First-principles data

1. Ti2Nb2W3Si4N13 (space group P3m1): r2SCAN, from the optical spectrum plasma energy of the free electrons 3.59 eV
2. Ag2HgP8 (space group P21/c), temperature: 300, bands: hse06, carriers: holes, doping: 19: strained cells' levels (r2SCAN, without spin-orbit coupling) holes' deformation potential 2.1 eV
3. Na2CuAsS4 (space group Pc): r2SCAN, static, by perturbation theory powder-averaged static d 59.17 pm/V, largest static d for like polarisations 101.04 pm/V
4. In4PH4I5 (space group P2): r2SCAN+rVV10 shear modulus 4 GPa, Young's modulus 11 GPa
5. MgV2N3 (space group R-3m): r²SCAN volume 8.8 Å³ per atom
6. K2NaInP2 (space group Ibam): r2SCAN+rVV10 volume 26.8 Å³ per atom; vs experiment: volume = 27.34 Å³/atom (diffraction)
7. Be2SiS4 (space group P-42m), temperature: 300: Boltzmann equation in PET-MAD, on a structure that the potential relaxed and DFT didn't mean lattice thermal conductivity at 300 K by the Boltzmann equation in a learned potential 16.89 W/(m K), lattice thermal conductivity in its best direction at 300 K by the Boltzmann equation in a learned potential 16.95 W/(m K), lattice thermal conductivity in its worst direction at 300 K by the Boltzmann equation in a learned potential 16.77 W/(m K), ratio of the best direction's lattice thermal conductivity to the worst's at 300 K by the Boltzmann equation in a learned potential 1.01, mean lattice thermal conductivity with one isotope of each element at 300 K by the Boltzmann equation in a learned potential 17.29 W/(m K), mean width of the phonons, as a share of their frequency, at 300 K by the Boltzmann equation in a learned potential 0.47 %
8. BaPd2Sb2 (space group P4/nmm): r²SCAN volume 24.6 Å³ per atom